Simulation summary

According to HSE06+D3(BJ), C4H5N2O3P [P2_1/c, #14] has a calculated bandgap energy of 4.2 eV. According to OFR2, ScB3N4 [P-43m, #215] (P-42m configuration) has an average volume per atom of 8 A^3/atom. According to PBEsol+DMFT, FeCo3 [Pmmn, #59] has a largest screened d-shell local moment in the paramagnetic phase of 1.461 Bohr magnetons, a largest unscreened (instantaneous) d-shell local moment of 2.227 Bohr magnetons and a quasiparticle mass enhancement 1/Z of 2.157. According to DFT-PBEsol, MoWIr6Ge8 [R3] (at 4 GPa) has a mean density of states in a window of roughly ±0.4 eV centred on E_F of 0.511 states/eV per atom. At the SevenNet-l3i5 (machine-learned potential) level, Ta3Pb [I-42m] (-1.5% biaxial strain in the (110) plane) shows an elastic strain energy of -2.257 meV/atom and a mean in-plane normal stress in the tension-positive convention of -1.110 GPa. At the HSE06+D3(BJ) level, SbSe2 [P-3m1] (remark: doubtful: it includes the strain energy of another functional's geometry) shows a total-energy difference E − E_C2/m of 84.66 meV/atom. According to DFT-PBEsol, Co3Al2Si [P4/mmm] (no spin) has a calculated bandgap energy of 0.0 eV. At the WC level, Ru8Ni [I4/mmm, #139] shows a calculated bandgap energy of 0.0 eV. According to DFT-PBEsol, LaY2Co4Ga2 [C2/m, #12] has an average volume per atom of 17 A^3/atom. According to DFT (r2SCAN), MnAu2Ag6 [P-1, #2] (+1% strain applied along the [100] axis) has a mean density of states in a window of roughly ±0.2 eV centred on E_F of 0.300 states/eV per atom, a spin polarisation of the electronic states near the Fermi level of -13.57 % and a maximum site-projected spin moment of 4.137 Bohr magnetons. According to hybrid DFT (HSE06), NaSbTe2 [P1, #1] (58% unlike-species pairs, P1 ordering) has a calculated density of 5.096 g/cc, an average nearest-neighbor distance ⟨d_NN⟩ of 2.923 angstrom, a lattice parameter along the a axis of 7.680 angstrom, a b lattice parameter of 7.990 angstrom and a length of lattice vector c of 9.026 angstrom. Experimentally, NaSbTe2 (cubic, Fm-3m) has a density of 5.24 g/cm³ (calculated from lattice parameters; quenched, metastable). According to RPA@PBEsol, Cr2TaNbC4 [Cmmm, #65] (remark: doubtful: it includes the strain energy of another functional's geometry) has a total energy with respect to the P2/m-ordered phase of 32.18 meV/atom. At the hybrid DFT (HSE06) level, InAl3Sb2As2 [R3m, #160] ((0001) biaxial strain, ε = -2.25%) shows a calculated bandgap energy of 0.4 eV. According to DFT-PBEsol, CsMg2Cu2As3 [Pmmm, #47] has an average volume per atom of 23 A^3/atom. According to DFT (r2SCAN), Ba2IrO4 [I4/mmm, #139] ((001) biaxial strain, ε = +1%) has a relative change in the (001) interplanar spacing of -0.597 %. According to PET-OMat-S (machine-learned potential), ZrAlGe [Cmcm, #63] has a VRH shear modulus G of 62.08 GPa, a VRH-averaged elastic modulus E of 155.1 GPa, a Poisson's ratio (Hill) of 0.249, a longitudinal wave velocity of the polycrystalline aggregate of 5.709 km/s, a v_t (polycrystal) of 3.300 km/s and an elastic-constant Debye temperature T_D of 412.2 K. According to DFT (r2SCAN), Sn4PbSe5 [I4/m, #87] (-1.2% strain applied along the [100] axis) has an elastic strain energy of 1.222 meV/atom and a uniaxial stress σ (positive in tension) of -1.152 GPa. At the HSE06+D3 level, alpha-carbon monoxide (-3.6% strain applied along the [001] axis) (remark: doubtful: two programs disagree under rev-vdW-DF2) shows an average volume per atom of 22 A^3/atom. According to DFT-PBEsol, CoIn2Ni2 [I4mm, #107] has an average volume per atom of 14 A^3/atom. At the DFT (r2SCAN) level, B4NP2Sb [Pm, #6] shows a mean density of states in a window of roughly ±0.2 eV centred on E_F of 0.059 states/eV per atom. At the MACE-MPA-0 (machine-learned potential) level, Hg2Pb2SSe3 [P3m1] (remark: without LO-TO splitting) shows a highest-frequency Γ mode without LO–TO splitting of 226 1/cm. According to DFT (LDA), MgGe2 [R-3m, #166] has a mean density of states in a window of roughly ±0.2 eV centred on E_F of 0.261 states/eV per atom and a mean Fermi speed of 8.049 10⁵ m/s. According to PET-OMat-S (machine-learned potential), Hf2Pt2GaBi [Fdd2, #43] has an average volume per atom of 21 A^3/atom. At the TASK level, PbAl2HfO6 [Amm2, #38] shows a calculated lowest direct band-gap energy E_dir of 5.052 eV. At the rVV10 level, C8H6I2N2 [Pca21] shows a min. optical phonon freq. at Γ (imag. as negative) of 12.99 1/cm. According to DFT (r2SCAN), PbVS3 [Cmc2_1, #36] (spin-restricted) (remark: doubtful: it includes the strain energy of another functional's geometry) has a total energy referenced to the ferromagnetically initialised calculation of 514.8 meV per V atom. At the HSE06+D3 level, Cl (chlorine) [Cmce, #64] (1.5 GPa) shows an average volume per atom of 26 A^3/atom. When Cl (Cmce) at ambient pressure is measured, the volume is 27.53 Å³/atom (22 K, diffraction). At the PBEsol+D3(BJ) level, RbAu2As [Cmcm, #63] shows a calculated lowest direct band-gap energy E_dir of 1.010 eV. According to revTPSS, Na3TeF [Pm-3m, #221] ((001) biaxial strain, ε = +1%) has an average electron effective mass of 0.24 m0. At the hybrid DFT (HSE06) level, BaScRhO6 [P-31c] (-3% biaxial strain in the (0001) plane, other dimensions held) shows a calculated bandgap energy of 0.0 eV. According to MACE-MPA-0 (machine-learned potential), TaRuCoGa [P-43m] has a bulk modulus B_0 of 258 GPa. According to hybrid DFT (HSE06), BaCu3O4 [Cmmm, #65] (remark: doubtful) has a magnetization M of 0.1 Bohr magnetons per atom.